First-principles data

[PET-OMat-S (machine-learned potential)] SrCrF6 [R-3] (remark: doubtful: it relaxed to a cell whose proportions differ from the given one's by over 8%): volume per atom = 18.1 Å^3/atom [lab value: SrCrF6 (R-3m): volume 12.52 Å³/atom (diffraction)]
[r2SCAN0] Na2SiSeO6 [R3, rhombohedral], biaxially strained by +0.75% in the (11-20) plane: volume per atom = 10.3 Å^3/atom
[DFT-HSE06] PdAuSn4 [P4/mmm, tetragonal]: lowest zone-center optical phonon frequency (negative if imaginary) = 32.56 cm^-1
[DFT-PBEsol] Sr3Ti2ZrO9 [P-3m1, trigonal]: volume per atom = 12.5 Å^3/atom